DFT results

CaI2, point defect Se_I in a sheet, 1 in 24 by HSE06 -> calculated largest E_g near the Fermi energy 3.202 eV, calculated E_gap (HOMO-LUMO) 1.758 eV, total spin magnetic moment of the cell 1 Bohr magnetons, maximum atom-resolved spin moment 0.688 Bohr magnetons
HfZrSn2Se8 [P3m1] by HSE06+D3(BJ) -> calculated largest E_g near the Fermi energy 0.840 eV, calculated E_gap (HOMO-LUMO) 0.840 eV
Al4NP2As [Pmm2] by GW (G₀W₀@r²SCAN) -> calculated largest E_g near the Fermi energy 1.663 eV, calculated E_gap (HOMO-LUMO) 1.663 eV
Ba2BO3Br [P-3m1], Al substituting for B, 1 in 6 by B1WC -> calculated largest E_g near the Fermi energy 4.766 eV, calculated E_gap (HOMO-LUMO) 4.766 eV
FePS [P21/c], Si substituting for P, 6.25% Si by LDA -> calculated largest E_g near the Fermi energy 0.500 eV, calculated E_gap (HOMO-LUMO) 0.000 eV [measured: undoped FePS (arsenopyrite type, P21/c): band gap 0.25 eV (ceramic, thermal gap, from data above 500 K, resistivity versus temperature)]
Zn4Se3Te [Pmm2] by HSE06+D3(BJ) -> calculated largest E_g near the Fermi energy 2.174 eV, calculated E_gap (HOMO-LUMO) 2.174 eV
RbKAuSb [Amm2], point defect Pb_Au, 1 in 8 by BLYP (remark: doubtful: the moment doesn't fit the electron count, so bands are partly filled on this k-mesh) -> calculated largest E_g near the Fermi energy 0.351 eV, calculated E_gap (HOMO-LUMO) 0.000 eV
Cd8S7Se [Pmm2], neutral Cd interstitial, 32-atom cell by HSE06 -> calculated largest E_g near the Fermi energy 1.237 eV, calculated E_gap (HOMO-LUMO) 0.261 eV
CaLaCuTe3 [Cmcm], point defect Li_Cu, 1 in 6 by DD-r²SCANH -> calculated largest E_g near the Fermi energy 1.696 eV, calculated E_gap (HOMO-LUMO) 1.696 eV
AlNbO4 [P21212] by DD-RSH-CAM -> calculated largest E_g near the Fermi energy 4.760 eV, calculated E_gap (HOMO-LUMO) 4.760 eV
KNa2PO3S [Cm] by HSE06 -> calculated largest E_g near the Fermi energy 5.301 eV, calculated E_gap (HOMO-LUMO) 5.301 eV
K2TeBr6 [P21/c], S substituting for Br (site 2 of 3), 1 in 24 by HSE06 -> calculated largest E_g near the Fermi energy 2.226 eV, calculated E_gap (HOMO-LUMO) 0.796 eV, total spin magnetic moment of the cell 1 Bohr magnetons, maximum atom-resolved spin moment 0.270 Bohr magnetons [measured: undoped K2TeBr6 (P21/c): optical gap 2.17 eV (optical)]
Cd4HgZnTe6 [R3], point defect Te_Cd^0 (site 1 of 2), 24-atom cell by DD-r²SCANH -> calculated largest E_g near the Fermi energy 1.144 eV, calculated E_gap (HOMO-LUMO) 1.144 eV
BiSb3Se4Te2 [P1], point defect P_Sb (site 2 of 3), 1 in 9 by LDA -> calculated largest E_g near the Fermi energy 0.491 eV, calculated E_gap (HOMO-LUMO) 0.491 eV
BaHAt [P4/nmm], point defect Ba_i^0, 24-atom cell by HSE06 -> calculated largest E_g near the Fermi energy 2.746 eV, calculated E_gap (HOMO-LUMO) 0.000 eV, total spin magnetic moment of the cell 2 Bohr magnetons, maximum atom-resolved spin moment 0.146 Bohr magnetons
InGaZnO4 [Cmcm], point defect Si_Ga, 1 in 4 by r²SCAN -> calculated largest E_g near the Fermi energy 1.496 eV, calculated E_gap (HOMO-LUMO) 0.000 eV [measured: undoped InGaZnO4 (R-3m): band gap 3.5 eV (single crystal)]
RbMgIrCl6 [P312], point defect Mg_i^0, 27-atom cell by HSE06 -> calculated largest E_g near the Fermi energy 2.678 eV, calculated E_gap (HOMO-LUMO) 2.678 eV
Sr3MgV2O9 [P-3m1] by HSE06 -> calculated largest E_g near the Fermi energy 2.568 eV, calculated E_gap (HOMO-LUMO) 2.568 eV
GaAl5GeBN8 [Fmm2], far pair by WC -> calculated largest E_g near the Fermi energy 1.667 eV, calculated E_gap (HOMO-LUMO) 0.086 eV
Cs2SiH6 [Fm-3m] by HISS -> calculated largest E_g near the Fermi energy 3.926 eV, calculated E_gap (HOMO-LUMO) 3.926 eV
InGaAs2 [Pmm2], point defect Bi_As (next to 3 Ga and 1 In), 1 in 12 by HSE06 -> calculated largest E_g near the Fermi energy 0.411 eV, calculated E_gap (HOMO-LUMO) 0.411 eV [measured: Ga0.5In0.5As (alloy, F-43m): band gap 0.72 eV (polycrystal, 300 K, direct, n = 5e16 to 2.5e18 cm-3, photoconductivity)]
BaSc2Se4O12 [P-1], Fe substituting for Se (site 2 of 2), 1 in 8 by HSE06 -> calculated largest E_g near the Fermi energy 3.026 eV, calculated E_gap (HOMO-LUMO) 3.026 eV, total spin magnetic moment of the cell 4 Bohr magnetons, maximum atom-resolved spin moment 3.029 Bohr magnetons
TiVO4 [P-1] by HSE06 (remark: doubtful) -> calculated largest E_g near the Fermi energy 2.710 eV
KNaHg2Br6 [R-3], point defect V_Br^0, 40-atom cell by HISS -> calculated largest E_g near the Fermi energy 1.743 eV, calculated E_gap (HOMO-LUMO) 1.324 eV, total spin magnetic moment of the cell 1 Bohr magnetons, maximum atom-resolved spin moment 0.435 Bohr magnetons
La3CuSnSe7 [P63], point defect As_Se (site 1 of 3), 1 in 14 by HSE06 -> calculated largest E_g near the Fermi energy 1.985 eV, calculated E_gap (HOMO-LUMO) 0.000 eV
CdHgZn2Se4 [Pm] by optB88-vdW -> calculated largest E_g near the Fermi energy 0.318 eV, calculated E_gap (HOMO-LUMO) 0.318 eV
LiYF4 [I41/a] by evGW0@PBEsol -> calculated largest E_g near the Fermi energy 11.94 eV, calculated E_gap (HOMO-LUMO) 11.94 eV [measured: optical gap 10.5 eV (host band transition energy)]
CsNaTiO3 [Cmcm], vanadium dopant on a Ti site, 1 in 8 by evGW0@r²SCAN -> calculated largest E_g near the Fermi energy 3.729 eV, calculated E_gap (HOMO-LUMO) 3.729 eV
orthorhombic CaGeO3 perovskite, point defect As_O (5-fold site), 1 in 24 by r²SCAN -> calculated largest E_g near the Fermi energy 1.238 eV, calculated E_gap (HOMO-LUMO) 1.238 eV
Zr3GeO8 [I-42m] by B3LYP -> calculated largest E_g near the Fermi energy 6.093 eV, calculated E_gap (HOMO-LUMO) 6.093 eV
Zr3Pt4Sb4 [I-42m], point defect V_Sb^0 (8-fold site), 33-atom cell by DD-RSH-CAM (remark: doubtful) -> calculated largest E_g near the Fermi energy 0.310 eV, calculated E_gap (HOMO-LUMO) 0.000 eV, total spin magnetic moment of the cell 0.500 Bohr magnetons, maximum atom-resolved spin moment 0.050 Bohr magnetons
K2H2AlOF5 [Cmcm] by HSE06 -> calculated largest E_g near the Fermi energy 8.065 eV, calculated E_gap (HOMO-LUMO) 8.065 eV